Computed values

According to DFT (LDA), alpha-PbO2-type stannic oxide (+2% biaxial strain in the (010) plane) has a calculated smallest direct gap of 0.753 eV. Experiment gives SnO2 (Pbcn) a band gap of 3.74 eV (film, optical transmission).
According to DFT-PBEsol, TaMoN2 (space group No. 174) (+1% uniaxial strain along [11-20]) has a density of states within about 0.4 eV of the Fermi level of 0.458 states/eV per atom, an energy relative to the unstrained cell of 0.971 meV/atom and a uniaxial stress, positive in tension of 2.936 GPa.
According to PBE+SOC, TiMoN2 (space group No. 164) (at 15 GPa) has a density of states within about 0.2 eV of the Fermi level of 0.246 states/eV per atom.
According to DFT-PBEsol, a 2D sheet of HfSnSe4 has a work function of 6.10 eV.
According to DFT (LDA), Ba2HfZrO6 (space group No. 123) has a calculated smallest direct gap of 3.379 eV.
According to DFT-PBE, RhCu2Al3 (space group No. 42) (at 10 GPa) has a density of states within about 0.2 eV of the Fermi level of 0.267 states/eV per atom.
At the MACE-MPA-0 (machine-learned potential) level, B5P3As2 (space group No. 160) (+1% biaxial strain in the (0001) plane) shows an energy relative to the unstrained cell of 2.890 meV/atom and a mean in-plane stress, positive in tension of 3.635 GPa.
At the DFT-PBEsol level, Cd4SeTe3 (space group Pm) shows a mean distance from the Cd site to its 4 nearest neighbours of 2.768 Å.